Os$_{4}$Hg$_{3}$Si$_{3}$ (space group C2/m) / PET-MAD-S 1.6 (machine-learned potential) (remark: without LO-TO splitting) / highest optical phonon frequency at Γ 463 cm⁻¹
PbSb2O6-type strontium metaantimonate (space group P$\bar{3}$1m) / PBEsol (remark: without LO-TO splitting) / highest optical phonon frequency at Γ 648 cm⁻¹
ordered Cd$_{0.5}$Zn$_{0.5}$Te (space group P3m1), under 3 GPa pressure / PBE (remark: without LO-TO splitting) / highest optical phonon frequency at Γ 199 cm⁻¹
ordered PbHf$_{0.5}$Zr$_{0.5}$O$_{3}$ (space group P4/mmm) / PBEsol (remark: without LO-TO splitting) / highest optical phonon frequency at Γ 764 cm⁻¹
3R-gallium selenide / r2SCAN+D4 (remark: without LO-TO splitting) / highest optical phonon frequency at Γ 310 cm⁻¹ [lab value: highest zone-centre phonon 307.4 cm⁻¹ (γ, single crystal, 298 K, A1 mode, Raman scattering)]
WTeO$_{6}$ (space group P4mm) / PBE (remark: without LO-TO splitting) / highest optical phonon frequency at Γ 911 cm⁻¹
rhenium (space group P6$_{3}$/mmc), +3% uniaxial deformation along [0001] / PET-MAD-S 1.6 (machine-learned potential) (remark: without LO-TO splitting) / highest optical phonon frequency at Γ 143 cm⁻¹
double perovskite cesium sodium indium chloride, -0.8% equibiaxial strain in (001) / PBEsol (remark: without LO-TO splitting) / highest optical phonon frequency at Γ 289 cm⁻¹ [lab value: unstrained Cs2NaInCl6 (Fm-3m): highest zone-centre phonon 292 cm⁻¹ (powder, Raman spectroscopy)]